First-principles data

Task: estimate the r2SCAN meta-GGA result for ZnMn2O4 [I41/amd].
Answer: volume 10.8 Å³/atom
Experimentally, it has a volume of 10.80 Å³/atom (diffraction).

Task: estimate the r2SCAN+D4 result for ordered MoTe1.5S0.5 [Cm] (treated as non-magnetic).
Answer: formation energy -0.45 eV/atom

Q: What does r2SCAN meta-GGA give for Ag2AuIn5Bi [P3m1]?
A: The bulk modulus is 59 GPa.

Q: What does r2SCAN meta-GGA give for LiPbAcO4 [P4/nmm]?
A: The formation energy is -2.17 eV/atom.

Task: estimate the r2SCAN+D4 result for NSOF5 [Pm].
Answer: magnetic moment 0.00 μB/atom

Task: estimate the r2SCAN meta-GGA result for Mn2FeSi [Cmcm].
Answer: largest atomic moment 2.95 μB, magnetisation 1.94 T, size of the spin polarisation at Fermi level 38 % and lead of parallel spins over the best other order 55 meV per magnetic atom

Q: What does r2SCAN+rVV10 give for RbBr [P63/mmc]?
A: The density is 3.42 g/cm³, the energy above competing phases is 28 meV/atom and the cohesive energy is 3.11 eV/atom.
In experiments on RbBr (Fm-3m), the density is 3.4 g/cm³ and the cohesive energy is 139.3 kcal/mol.

Q: What does HSE06 hybrid DFT give for β-PdCl2?
A: The calculated least direct gap is 2.63 eV.

Q: What does r2SCAN+rVV10 give for Cs2La2CoS5 [R3m]?
A: The magnetic moment is 0.00 μB/atom.

Q: What does DFT (PBE) give for Cs3Mo2F9 [R3m]?
A: The formation energy is -2.61 eV/atom.

Task: estimate the r2SCAN+rVV10 result for W4Si8N16Se3 [P1].
Answer: magnetic moment 0.00 μB/atom

Q: What does r2SCAN meta-GGA give for TlYI4 [P-1]?
A: The volume is 44.2 Å³/atom.